DFT results

With HSE, we obtain for alpha-O7V2Zn2 (-1.5% uniaxial strain along [001]) a theoretical min. direct gap of 4.356 eV, a strain energy per atom of 1.185 meV per atom and a uniaxial stress (tension positive) of -1.857 GPa.

Experiment gives Cu2GaInTe4 (alloy, I-42d) a band gap of 1.27 eV (film, optical absorption). With r²SCAN+SOC, we obtain for Cu2GaInTe4 [I-4] (+1.5% biaxial strain in the (110) plane) a theoretical min. direct gap of 0.279 eV.